Simulation summary

Ag2CrBr6 in R-3, rhombohedral, 2D sheet, number of layers: 1
functional: rev-vdW-DF2
WF: 6.40 eV

InSeF in C2/m, monoclinic, 2D sheet, 2L
functional: HSEsol
ionization potential: 6.73 eV

ε-InSe, 2D sheet, 3L
functional: HSE06@PBE
calculated lowest direct bandgap: 1.472 eV
experimental value: InSe (P-6m2): optical gap = 1.9 eV (film, 2 layers, 300 K, photoluminescence)

Hf2ZrNbS8 in P-3m1, trigonal, Se_S center (site 1 of 4), substitution level 1/24
functional: HSE06+D3(BJ)
D(E) averaged from about 0.4 eV below to about 0.4 eV above E_F: 0.174 states/eV per atom

ordered AlP0.25As0.25Sb0.5 in Amm2, orthorhombic, Se_P center, substitution level 1/4
functional: mBEEF
remark: doubtful: it includes the strain energy of another functional's geometry
substitution energy: 0.74 eV

L12 Fe3Ga in Pm-3m, V substituting for Fe, 1 in 24
functional: r2SCAN
remark: doubtful: it includes the strain energy of another functional's geometry
substitution energy: 0.43 eV

SnPbS2 in Pmmm, orthorhombic, neutral Sn_Pb center (site 1 of 2), 24-atom supercell, elemental reference states
functional: PET-MAD-S 1.6 (machine-learned potential)
defect formation energy: 0.59 eV

Ca3SiO in Imma, orthorhombic
functional: GAM
calculated E_LUMO − E_HOMO: 0.000 eV

LuBiO3 in R3c, rhombohedral, (11-20) surface plane, slab thickness = 8.8 Å
functional: BEEF-vdW
ionization potential: 6.10 eV

MgPd2Cu in P4/mmm, tetragonal, neutral C_i center, 32-atom supercell, elemental reference states
functional: r2SCAN
defect formation energy: 1.84 eV

SnPt3S3Se5 in Pm, monoclinic, neutral V_S center (next to 1 Pt and 2 Sn), 24-atom supercell, elemental reference states
functional: rev-vdW-DF2
remark: doubtful: it includes the strain energy of another functional's geometry
defect formation energy: 1.85 eV

TiMnO4 in P2/c, monoclinic, (001) surface plane, slab thickness = 9.7 Å
functional: LDA
remark: not the ground state
maximum local spin moment: 2.809 μ_B

Zr12Si4O31F in Cm, monoclinic
functional: OFR2
maximum local spin moment: 0.492 μ_B

TbCuSb2 in P4/nmm, tetragonal
functional: PBEsol
magnetic moment per atom: 1.46 μ_B/atom

Mg8Ga in I4/mmm
functional: PBEsol
wavenumber of the lowest-lying optical phonon at the Brillouin zone centre (negative if imaginary): 98.85 cm^-1

FeGaAl in I4mm, tetragonal, neutral V_Fe center, 27-atom supercell, elemental reference states
functional: r2SCAN
defect formation energy: 1.07 eV

Co2Pd4Ni5 in C2/m, monoclinic
functional: HSE06
remark: doubtful: the cells may be in different spin or electronic states, so their differences needn't come from the stated change
formation energy from the elements: -0.23 eV atom⁻¹

ordered Hf1.5Zr0.5Co in Pmc2_1, orthorhombic
functional: PBEsol
Debye temperature (elastic): 249.2 K

ordered Ga0.75Al0.25P0.875Sb0.125 in P1, triclinic, neutral V_P center (site 5 of 7), supercell size: 32 atoms
functional: MS-B86bl
remark: doubtful: the moment doesn't fit the electron count, so bands are partly filled on this k-mesh
calculated E_LUMO − E_HOMO: 0.000 eV

thortveitite-type In2Ge2O7 in C2/m, monoclinic, Pb_Ge center, substitution level 1/6
functional: HISS
calculated largest gap near E_F: 4.492 eV
calculated E_LUMO − E_HOMO: 4.492 eV
experimental value: undoped In2Ge2O7 (C2/m): band gap = 4.43 eV

VMoP2 in P-3m1, trigonal, (10-10) surface plane, slab thickness = 10.9 Å
functional: r2SCAN
calculated band-gap energy: 0.00 eV

ordered GaAs0.75Sb0.25 in Cm, monoclinic, Bi_Sb center (site 2 of 2), substitution level 1/6
functional: PET-OMAD-S (machine-learned potential)
substitution energy: 0.55 eV

Rh8Pd in I4/mmm, tetragonal
functional: PET-OMat-S (machine-learned potential)
formation energy from the elements: 0.03 eV atom⁻¹

TaW2 in C2/m, (001) surface, 12.1 Å film
functional: PET-MAD-S 1.6 (machine-learned potential)
γ_surf: 3.47 J m-2

Cu4In3Sn in Pmm2, orthorhombic
functional: AM05
D(E) averaged from about 0.4 eV below to about 0.4 eV above E_F: 0.315 states/eV per atom

Sr2Pt2Al3 in C2/m, monoclinic
functional: r2SCAN+SOC
calculated band-gap energy: 0.00 eV

Na2ScSbTe4 in P2/m, Sn substituting for Sb, 1 in 4
functional: r2SCAN+rVV10
substitution energy: -0.09 eV

TiTaNiAu in P4mm, tetragonal
functional: PBEsol
D(E) averaged from about 0.2 eV below to about 0.2 eV above E_F: 0.496 states/eV per atom
avg. Fermi velocity v_F: 4.418 10⁵ m/s
arithmetic mean of the Voigt and Reuss shear moduli: 82.56 GPa
polycrystalline Young's modulus (Hill): 216.9 GPa
elastic constant C11: 264.5 GPa
elastic constant C12: 168.7 GPa

Tl2O2ClBr in Pmm2, sheet, 2 layers
functional: MS1
remark: doubtful
electron affinity: 6.68 eV

Ti4Pt4Ge3Si in Cm, neutral Pt-on-Ge antisite (site 1 of 3), 36-atom cell
functional: r2SCAN
mean radial shift ⟨Δr⟩ of the defect's first neighbours (negative if inward): 0.119 Å
largest host-atom relaxation distance: 0.142 Å

Na2AgTlF6 in R3, rhombohedral, neutral Tl_Ag center, 40-atom supercell, elemental reference states
functional: SOGGA
defect formation energy: -1.57 eV

Ba2LaRuO6 in P-1, triclinic
functional: r2SCAN+D3(BJ)-ATM
remark: not the ground state
maximum local spin moment: 1.819 μ_B
experimental value: ordered moment = 1.96 μB (powder, for Ru, neutron diffraction)